- BaCaHf$_{2}$O$_{6}$ (space group P4$_{2}$mc): PBEsol, of the electrons alone, at long wavelengths refractive index 2.152, birefringence 0.009
- KNaB$_{2}$O$_{4}$ (space group C2): r2SCAN meta-GGA net moment 0.0 μB/atom
- Na$_{2}$CS$_{3}$ (space group C2/c): HSE06 hybrid DFT computed band gap 2.6 eV
- Sr$_{3}$Sc$_{2}$O$_{5}$I$_{2}$ (space group I2$_{1}$3): r²SCAN+rVV10 mean mass of the heavier carrier 2.15 mₑ, ratio of the heavier carrier's mean mass to the lighter one's 5.38
- Sb$_{2}$O$_{3}$ (space group P4$_{2}$/nmc): r²SCAN+rVV10 (remark: without LO-TO splitting) top optical phonon 734 cm-1; vs observed: Sb2O3 (Pccn): highest zone-centre phonon 683 cm⁻¹ (by Raman scattering)
- Ba$_{2}$Mn$_{2}$SbAsF$_{2}$ (space group P4mm): r2SCAN meta-GGA density 5.52 g/cm³, energy above competing phases 8 meV/atom, cohesive energy 4.36 eV/atom
- GeO2 (space group Ama2): r²SCAN+rVV10 volume 16 Å³/atom; vs observed: GeO2 (P42/mnm): volume 9.26 Å³/atom (diffraction)
- SrSnBi$_{2}$ (space group P4/mmm): r²SCAN+rVV10, for the best-conducting or the mean polarisation energy of the lowest plasmon for the best-conducting or the mean polarisation 12.59 eV
- Zn$_{3}$SbBr$_{3}$ (space group Pm): r²SCAN+rVV10 energy of formation -0.6 eV/atom
- NaCuSe (space group P4/nmm): r2SCAN meta-GGA volume 19 Å³/atom; vs observed: volume 19.11 Å³/atom (diffraction)
- KLi$_{5}$Se$_{3}$ (space group Amm2): HSE06 hybrid DFT computed least direct gap 3.73 eV
- RbPd2PbBi (space group Cmcm), no spin: r2SCAN meta-GGA density 8.32 g/cm³, cohesive energy 3.12 eV/atom, states at Fermi level 0.438 per eV per atom
- TlLaCd$_{3}$Se$_{5}$ (space group P3m1): r²SCAN+rVV10 computed least direct gap 1.16 eV
- LiRu2As (space group Fm-3m): r2SCAN meta-GGA net moment 0.0 μB/atom
- LiBeAs (space group P4/nmm): r2SCAN meta-GGA electronic permittivity by r2SCAN 8.10
- CaBeSiO$_{4}$ (space group I$\bar{4}$): r²SCAN+rVV10 density 2.85 g/cm³, cohesive energy 6.32 eV/atom
- MgGa$_{8}$ (space group I4/mmm): r2SCAN meta-GGA density 6.01 g/cm³, energy above competing phases 119 meV/atom, cohesive energy 2.65 eV/atom, states at Fermi level 0.35 per eV per atom
- HgScGaI6 (space group P312): r²SCAN+rVV10 mean electron mass 0.75 m_e
- AcTe$_{2}$S (space group Cmcm): r²SCAN+rVV10 density 7.05 g/cm³, energy above competing phases -43 meV/atom, cohesive energy 4.51 eV/atom, states at Fermi level 0.16 per eV per atom
- BiInO3 (space group Pna21): HSE06 hybrid DFT energy of formation -1.3 eV/atom
- LiAlCl$_{4}$ (space group Pmn2$_{1}$): r2SCAN meta-GGA net moment 0.0 μB/atom
- defect stannite CdIn$_{2}$Te$_{4}$: r²SCAN+rVV10 (remark: without LO-TO splitting) top optical phonon 180 cm-1; vs observed: highest zone-centre phonon 169 cm⁻¹ (infrared reflectivity)
- YCdTlPb (space group Pmmm): r2SCAN meta-GGA net moment 0.0 μB/atom
- PtCu7 (space group Fm-3m): r²SCAN+rVV10, from the optical spectrum plasma energy of the free electrons 6.22 eV